Simulation summary

## Ba2P7I [P21/m], neutral Ba vacancy (next to 1 I and 10 P), 40-atom cell
TM results
remark: doubtful: the moment doesn't fit the electron count, so bands are partly filled on this k-mesh
net spin moment of the cell: 1 μB
largest spin moment on one atom: 0.086 μB

## cubic NiNb3 [Pm-3n, cubic], Nb_Ni^0 defect, 32-atom supercell, Ni-rich conditions
HSE06 results
remark: doubtful: it includes the strain energy of another functional's geometry
defect formation energy: 0.45 eV

## (010)-oriented monoclinic AuLiP2 surface [C2/m, monoclinic], 4.8-Å-thick slab
r²SCAN results
surface energy: 0.46 J/m²

## tetragonal Pt2Ti2Mg [P4/mbm, tetragonal]
GGA-PBEsol results
remark: without LO-TO splitting
top optical phonon: 299 cm⁻¹

## Bi3Se4 [R-3m], Ti substituting for Bi (site 1 of 2), 1 in 12
r2SCAN+D3(BJ) results
lattice constant a: 4.280 Å
lattice constant c: 37.57 Å
mean distance from the doped site to its 6 nearest neighbours: 2.708 Å
change in volume per atom: -2.307 %

## orthorhombic SiSe2, Cu_Si defect, 1/12 substitution
DD-RSH-CAM results
remark: doubtful
calculated widest gap near the Fermi level: 1.534 eV
measured: undoped SiSe2 (phase not stated): band gap 2.4 eV

## cubic Zr3GeO8 [P-43m, cubic]
SevenNet-l3i5 (machine-learned potential) results
volume: 11.2 Å³ per atom
measured: Zr3GeO8 (I-42m): volume 10.91 Å³/atom (diffraction)

## orthorhombic MoTiW2Se8 [Pmm2, orthorhombic], Se_i^0 defect, supercell size: 24 atoms, reference: pure elements
r2SCAN+rVV10 results
remark: doubtful: the cells may differ in a second way, such as a distortion that only some of them made, so their differences needn't come from the stated change
defect formation energy: 2.77 eV

## Ruddlesden-Popper ZrBa2O4 [I4/mmm, tetragonal], Ge_O defect (next to 1 Zr), 1/20 substitution
LDA results
net spin moment of the cell: 2 μB
largest spin moment on one atom: 0.615 μB

## LaPdGeP [P4/nmm], (100) surface, 8.3 Å film
PET-OMat-S (machine-learned potential) results
surface energy: 1.04 J/m²

## rhombohedral Co3Mn [R-3m, rhombohedral]
HLE17 results
density of states within about 0.4 eV of the Fermi level: 0.945 states/eV per atom
spin polarisation near the Fermi level: -75.65 %

## orthorhombic ordered Sr0.375Ca0.625 [Cmmm, orthorhombic], Hf_Ca defect (site 2 of 3), 1/20 substitution
HSE06 results
density of states within about 0.4 eV of the Fermi level: 1.000 states/eV per atom

## La4RuCu2Au [Pmm2]
HSE06 results
energy of formation: -0.38 eV per atom

## Cu2ZnHfS4 [P-42m]
BLYP results
volume: 21.4 Å³ per atom

## tetragonal RhNb [P4/mmm, tetragonal], Pt_Rh defect, 1/16 substitution
r2SCAN+SOC results
remark: doubtful: it includes the strain energy of another functional's geometry
substitution energy: -0.63 eV

## triclinic W2Nb2S5Se3 [P1, triclinic], Cl_Se defect (site 1 of 3), 1/6 substitution
rVV10 results
density of states within about 0.4 eV of the Fermi level: 0.448 states/eV per atom

## monoclinic CoSc2SiGe [C2/m, monoclinic]
LDA results
density of states within about 0.4 eV of the Fermi level: 0.666 states/eV per atom

## T2-Ta5B2Si [I4/mcm]
HISS results
density of states within about 0.4 eV of the Fermi level: 0.232 states/eV per atom

## SnNi2Nb, slab model of the (110) surface, ~11 Å thick, outermost Sn replaced by Pb
GGA-PBEsol results
calculated band gap: 0.00 eV

## tetragonal GaSrBa2 [P4/mmm, tetragonal], La_Ba defect, 1/16 substitution
vdW-DF results
density of states within about 0.4 eV of the Fermi level: 1.065 states/eV per atom

## orthorhombic GaIn3P2As2 [Fmm2, orthorhombic], As_P^0 defect, periodic cell with 32 atoms
r2SCANh+SOC results
calculated widest gap near the Fermi level: 1.052 eV
calculated gap between filled and empty levels: 1.052 eV

## ZrInSn2 [P4/mmm]
r2SCAN-L results
calculated band gap: 0.00 eV

## orthorhombic Zr4SiC2 [Cmcm, orthorhombic]
AM05 results
remark: doubtful: it includes the strain energy of another functional's geometry
energy of formation: -0.84 eV per atom

## orthorhombic Pb5Ba3 [Cmcm, orthorhombic]
SG4 results
remark: doubtful: it includes the strain energy of another functional's geometry
energy of formation: -0.52 eV per atom

## orthorhombic Nb3Sc6LiNa2N12 [Fmm2, orthorhombic]
r2SCAN+D3(BJ) results
remark: doubtful
mean electron mass: 0.54 electron masses

## Ni2AgIn [P-3m1], Mg substituting for In (6-fold site), 1 in 9
r²SCAN results
lattice constant a: 5.087 Å
lattice constant c: 8.722 Å
mean distance from the doped site to its 6 nearest neighbours: 2.548 Å
change in volume per atom: -0.455 %

## TiS2 [I41/amd], Sb substituting for Ti, 1 in 8
r²SCAN results
substitution energy: 4.07 eV

## Pd4BiAs3 [Imm2], (010) surface, 6.0 Å film
optB88-vdW results
density of states within about 0.2 eV of the Fermi level: 0.657 states/eV per atom

## MgSbSe2Br, slab model of the (110) surface, roughly 11 angstroms thick, using the ordered phase's crystallographic axes, outermost bromine atoms replaced by iodine
GGA-PBEsol results
calculated band gap: 1.56 eV

## TaRh [Pmma], (100) surface, 13.6 Å film
r²SCAN results
work function: 4.43 eV

## monoclinic Rh3Ir3Sc2B4 [P2/m, monoclinic], Fe_Ir defect (site 1 of 2), 1/6 substitution
GGA-PBEsol results
substitution energy: 0.22 eV

## rhombohedral Au6BaGe [R-3m, rhombohedral]
r2SCAN+D3(BJ)-ATM results
volume: 22.5 Å³ per atom